formula	symmetry	system	functional	remark	result	experiment
Al3As2Sb	I-4m2	-	LDA	-	volume 24.2 A^3/atom	-
PtSnSe4	#10	sheet, 1 layer	r²SCAN+rVV10	-	E_f -0.38 eV/atom	-
WTi3O8	C222	-	revPBE	doubtful: it includes the strain energy of another functional's geometry	E_f -2.55 eV/atom	-
ordered In0.5Al0.5P0.5As0.5	#6	arsenic-site tin (site 2 of 3), 1 in 6	PBEsol	doubtful: it includes the strain energy of another functional's geometry	substitutional energy 1.82 eV	-
VTiO4(100)	#113	6.8 Å film	r2SCAN	doubtful	DOS within ~0.2 eV of E_F 0.219 states/eV per atom; spin polarization near the Fermi level 99.32 %	-
LaSi2NbO8(100)	#119	3.4 Å film	PBEsol	-	valence band maximum below the vacuum level 6.74 eV	-
4H-gallium(II) selenide	-	-	r²SCAN+D3(BJ)	-	directional harmonic mean hole mass ⟨1/m_h*⟩⁻¹ 0.309 mₑ	GaSe (P63mc): hole mass 1.17 m_e (film, 3 layers, in the basal plane, room-temperature ARPES)
ZrHf2CN	#160	nitrogen-site phosphorus, 1 in 7	PBE	-	substitutional energy 2.01 eV	-